rhombohedral scandium zinc aluminum oxide (ScZnAlO4) (space group No. 160), (11-20) slab, 8.0 Å film | MACE-MPA-0 (machine-learned potential) | surface energy per unit area 1.12 J/m^2
3C-SiC, N_C center, 1 in 16 | DFT-PBE | substitution energy E_sub -0.34 eV
triclinic S2 Se4 Sn3 (space group No. 2), 2D form, 1 layer | r2SCAN+D3(BJ) (remark: doubtful) | conduction-band effective mass 0.34 m₀
rhombohedral ordered Mg0.75Zn0.25Se (space group No. 166) | DFT-PBEsol | Debye temperature (elastic) 358.8 K
monoclinic gallium scandium nitride (Ga2ScN3) (space group No. 8) | DFT-PBE | density ρ 4.935 g/cc | mean nearest-neighbour (NN) spacing 1.988 angstrom | a-axis lattice constant 12.08 angstrom | b-axis length 3.322 angstrom | length of lattice vector c 7.833 angstrom | β (conventional cell) 104.1 degrees
GaAlAs2 (space group P3m1), Sn substituting for Al (site 2 of 2), 1 in 8 | DFT-PBE (remark: doubtful: it includes the strain energy of another functional's geometry) | substitution energy E_sub 1.55 eV
cubic perovskite BaZrO3 | DFT-PBE | mean atomic volume 15.2 Å³ per atom; vs measured: volume = 14.73 Å³/atom (diffraction)
YBiGa2O6 (space group R3), neutral O interstitial, 30-atom cell, from the pure elements | MACE-MPA-0 (machine-learned potential) | formation enthalpy 1.03 eV
InAlN2 (space group P3m1), Fe substituting for Al, under +1.6% of biaxial strain in the (0001) plane (on the ordered crystal's own axes), 1 in 9 | DFT-PBEsol | total spin magnetic moment of the cell 5.001 μ_B | highest spin magnetic moment among all atomic sites 3.714 μ_B
Al2 I2 P2 Zn1, 2D form | optB88-vdW (remark: doubtful) | CBM depth below vacuum 3.45 eV
rock salt SnTe | DFT-r2SCAN | mean atomic volume 32.4 Å³ per atom; vs measured: volume = 31.45 Å³/atom (diffraction)
NiSi2 (space group Fm-3m), In substituting for Si, 1 in 16 | rSCAN (remark: doubtful: it includes the strain energy of another functional's geometry) | substitution energy E_sub 0.92 eV
TaN (space group P-62m), (10-10) surface, 12.1 Å film | DFT-PBE | vacuum work function 4.39 eV; vs measured: TaN (phase not stated): work function = 4.3 eV (film, approximate, gate metal)
Ni3Sn-type Mg0.75Cd0.25, (0001) slab, 12.7 Å film | PET-OMAD-S (machine-learned potential) | surface energy per unit area 0.59 J/m^2
trigonal As1 Ga3 P2 (space group No. 156), (11-20) slab, 3.9 Å film | DFT-PBEsol | CBM depth below vacuum 3.78 eV
tetragonal magnesium lead oxide (MgPbO2) (space group No. 99) | DFT-r2SCAN | hole effective mass m_h* harmonically averaged over directions 1.253 m₀
rhombohedral As1 I1 Sn2 (space group No. 166), (11-20) slab, 8.5 Å film | RPBE | vacuum work function 3.93 eV
orthorhombic As1 Ge1 Se1 (space group No. 52) | revPBE+D3(BJ) | calculated minimum vertical band gap 1.707 eV
AlIn5P3As3 (space group Cm) | PET-OMat-S (machine-learned potential) | heat of formation -0.26 eV atom⁻¹
orthorhombic C1 Hf2 N1 (space group No. 59), (010) slab, 4.6 Å film | DFT-PBEsol | density of electronic states g(E) within roughly 0.2 eV on either side of the Fermi level 0.344 states/eV per atom
Al, film with its surfaces parallel to the (0001) planes, about 7 Å thick | BLYP | vacuum work function 3.41 eV
monoclinic ordered Zr0.5Ti0.5Se1.5Te0.5 (space group No. 6), Hf_Ti center, 1 in 4 | r2SCAN+D3(BJ) | a-axis lattice constant 6.338 angstrom | b-axis length 3.726 angstrom | length of lattice vector c 6.496 angstrom | mean dopant-site bond length (CN = 6) 2.692 angstrom | relative change in volume per atom 1.902 %
S2 Si1, film with its surfaces parallel to the (110) planes, about 10 Å thick, with Te for the outermost S | HSE06@PBE | CBM depth below vacuum 3.85 eV
rhombohedral PdNi intermetallic (space group No. 166), (10-10) slab, 3.8 Å film | MEAM (force field) | surface energy per unit area 1.49 J/m^2